Task: estimate the DFT-PBEsol result for WRh$_2$Co [Ama2].
Answer: V/N 13.1 Å^3/atom

Task: estimate the PET-OMAD-S (machine-learned potential) result for Cs4Zn3CdAs4 [I-42m].
Answer: V/N 28.3 Å^3/atom

Experiment gives Na2UO4 (Pccn) a volume of 14.49 Å³/atom (diffraction).
Q: What does DFT-HSE06 give for sodium monouranate (Na$_2$UO$_4$) [Pbam]?
A: The V/N is 14.0 Å^3/atom.

Experimentally, La3TiBi5 (P63/mcm) has a volume of 29.26 Å³/atom (293 K, diffraction).
Task: estimate the DFT-PBEsol result for La$_3$TiBi$_5$ [P6$_3$/mcm].
Answer: V/N 28.7 Å^3/atom